manganese aluminium boride MAB phase, +3% equibiaxial strain in (001), other strain components zero
functional: HSEsol
remark: doubtful: the cell isn't fully relaxed
density of states within about 0.2 eV of the Fermi energy: 0.196 states/eV per atom
spin polarisation near the Fermi level: -28.92 %
largest on-site spin moment: 2.758 μB
total energy per atom referenced to zero strain: -99.43 meV per atom
mean in-plane normal stress in the tension-positive convention: -10.13 GPa
experiment: unstrained Mn2AlB2 (Cmmm): ordered moment 0.71 μB (for Mn, 1.6 K, neutron powder diffraction)

vanadium digermanide (VGe2) in P6_222, with the lattice vectors of TiGe2
functional: r2SCAN
density of states within about 0.2 eV of the Fermi energy: 0.492 states/eV per atom

FeCr2SnO6 in R3
functional: PBEsol
average volume per atom: 10.4 Å^3/atom

ScZrO in P4/nmm
functional: HSE06
average volume per atom: 15.2 Å^3/atom

copper(I) tetracyanoborate (CuBC4N4) in P-43m, uniaxial strain ε = -1.5% along [001]
functional: HSEsol
calculated smallest valence-to-conduction band gap at the same k-point: 5.013 eV
total energy per atom referenced to zero strain: 0.161 meV per atom
σ_uniaxial (tensile > 0): -0.216 GPa

BaAu in P63/mmc
functional: r2SCAN
mass density: 7.970 g/cm^3
mean nearest-neighbour (NN) spacing: 3.089 Å
unit cell dimension a: 5.383 Å
lattice constant c: 5.550 Å
mean distance between the gold site and the 2 closest atoms: 2.775 Å

Zr2N in R-3m
functional: PET-OMat-S (machine-learned potential)
remark: without LO-TO splitting
highest-frequency Γ mode without LO–TO splitting: 507 cm-1

Cu2C in Fm-3m
functional: TASK
density of states within about 0.2 eV of the Fermi energy: 0.453 states/eV per atom
mean Fermi speed: 7.390 10⁵ m/s